Simulation summary

Formula, Space group, Case, Theory, Remark, Volume [Å³ per atom], expt.
MnP-type PdGe, Pnma, under 5 GPa, optPBE-vdW, -, 16.2, PdGe (Pnma) at ambient pressure: volume = 15.75 Å³/atom (diffraction)
InN, P42/mnm, -, DFT (LDA), -, 16.0, InN (P63mc): volume = 15.39 Å³/atom (diffraction)
BiCl3, Pmmn, -, HSE06+D3, -, 30.1, BiCl3 (Pna21): volume = 27.58 Å³/atom (diffraction)
TaZnAl2, I4/mmm, -, SevenNet-l3i5 (machine-learned potential), -, 15.6, -
Pd8TeSe, C2, -1% biaxial strain in the (001) plane, PET-MAD-S 1.6 (machine-learned potential), -, 16.0, -
C12H4P2Se2, P-1, under 2 GPa, HSE06+D3, -, 13.1, -
RbFeO6I, P312, under 10 GPa, DFT (r2SCAN), -, 13.5, -
UBC, Cmcm, -, TM, -, 11.5, -
NaUO3, Pm-3m, -, DFT-PBEsol, -, 15.4, NaUO3 (Pnma): volume = 14.11 Å³/atom (diffraction)
Mo4C3, R-3m, -, MACE-MPA-0 (machine-learned potential), -, 11.3, -
Hf5SnSi2, I4/mcm, -, DFT-PBEsol, -, 19.0, -
Ta2TiSiC4, P3m1, +1% biaxial strain parallel to (10-10), MACE-MPA-0 (machine-learned potential), -, 13.0, -
InAl2As3, Imm2, -, DFT (LDA), -, 23.9, -
ordered In0.4Ga0.6P0.8Sb0.2, R3m, -3% [11-20] uniaxial strain, DFT-PBEsol, -, 23.5, -
stibnite Sb2S3, Pnma, -, r2SCAN+D3(BJ), -, 24.5, volume = 24.30 Å³/atom (diffraction)
ordered Mg0.25Zn0.25Hg0.5Te, I-42m, +2% biaxial strain parallel to (001), DFT-PBEsol, -, 32.9, -
Au6Si, P4/mmm, -, DFT (r2SCAN), -, 17.6, -
MoMnAs, F-43m, -, r2SCAN+rVV10, -, 14.6, -
BaYPdNiO5, P4mm, under 2.5 GPa, MACE-MPA-0 (machine-learned potential), -, 13.3, -
BaSb, P-6m2, -, DFT (r2SCAN), -, 43.7, -
D022 NbPd3, I4/mmm, at 2 GPa, DFT (r2SCAN), -, 15.2, NbPd3 (I4/mmm) at ambient pressure: volume = 14.90 Å³/atom (diffraction)
CoNb6, I4/mmm, +0.75% [001] uniaxial strain, DFT (r2SCAN), -, 16.9, -
RbBeP, P63/mmc, -, hybrid DFT (HSE06), -, 22.3, -
Cu, -, -, SevenNet-l3i5 (machine-learned potential), -, 11.8, volume = 11.50 Å³/atom (diffraction)
WAs, Cmcm, +1.5% biaxial strain parallel to (001), DFT-PBEsol, -, 15.8, -
MnPt2Al4, R-3m, -, r2SCAN+rVV10, doubtful, 15.3, -
CuZn2AlTe4, Aem2, -, DFT (r2SCAN), -, 28.0, -
InAlSbAs, P3m1, -, DFT-PBEsol, -, 28.6, -
AuIn8, I4/mmm, -, DFT-PBEsol, -, 23.9, -
RbNiO6I, P312, under 3 GPa, PBEsol+U, -, 14.4, -
Al2Se3, Pna21, +1.6% [100] uniaxial strain, DFT (r2SCAN), -, 22.2, unstrained Al2Se3 (Cc): volume = 24.63 Å³/atom (diffraction)
Pd3Al, Pm-3m, -, r2SCAN-L, -, 14.8, -